monoclinic K3Tl2InO6 (C2/m, no. 12); MACE-MPA-0 (machine-learned potential) (remark: without LO-TO splitting); highest zone-center phonon: 410 cm⁻¹
Cd2HgMgSe4 (Pmm2), on the lattice of Cd2HgMgS4; PBEsol (remark: without LO-TO splitting); highest zone-center phonon: 358 cm⁻¹
tetragonal TiV2N (P4/nmm, no. 129); r²SCAN (remark: without LO-TO splitting); highest zone-center phonon: 625 cm⁻¹
CuAl2AsS2 (I-4m2); N12 (remark: without LO-TO splitting); highest zone-center phonon: 454 cm⁻¹
tetragonal Rb2KZrOF5 (I4mm, no. 107); r²SCAN (remark: without LO-TO splitting); highest zone-center phonon: 770 cm⁻¹
trigonal Au2CrO2 (P-3m1, no. 164), (0001)-plane biaxial strain: +1%, cell clamped out of plane; CHGNet 0.3.0 (machine-learned potential) (remark: without LO-TO splitting); highest zone-center phonon: 404 cm⁻¹
rhombohedral La2Ir3Ge (R-3m, no. 166); r²SCAN (remark: without LO-TO splitting); highest zone-center phonon: 213 cm⁻¹
Na3TeF (Pm-3m); r2SCAN+D4 (remark: without LO-TO splitting); highest zone-center phonon: 249 cm⁻¹
tetragonal BaNi2P2 (I4/mmm, no. 139), +1.2% biaxial strain parallel to (001); PBEsol (remark: without LO-TO splitting); highest zone-center phonon: 339 cm⁻¹
monoclinic GaAl3As2PSb (Pm, no. 6), +0.5% biaxial strain parallel to (001); r²SCAN (remark: without LO-TO splitting); highest zone-center phonon: 408 cm⁻¹
InGa2AlSb4 (Amm2), -1% biaxial strain in the (100) plane; r²SCAN (remark: without LO-TO splitting); highest zone-center phonon: 318 cm⁻¹
Ti2Sn (I4/mmm), +2.4% shear strain between [001] and [100]; rev-vdW-DF2 (remark: without LO-TO splitting); highest zone-center phonon: 254 cm⁻¹
In2GaNAs2 (I-4m2); r²SCAN (remark: without LO-TO splitting); highest zone-center phonon: 418 cm⁻¹
cubic Li6SbO5I (F-43m, no. 216); PBEsol (remark: without LO-TO splitting); highest zone-center phonon: 723 cm⁻¹
rock-salt SrO (Fm-3m), +2.4% shear strain between [001] and [110]; r²SCAN (remark: without LO-TO splitting); highest zone-center phonon: 218 cm⁻¹; vs measured: unstrained SrO (Fm-3m): highest zone-centre phonon = 224.2 cm⁻¹ (TO mode)
SrMg2PtPb (I4mm); MACE-MPA-0 (machine-learned potential) (remark: doubtful: it relaxed to a cell whose proportions differ from the given one's by over 8%; without LO-TO splitting); highest zone-center phonon: 243 cm⁻¹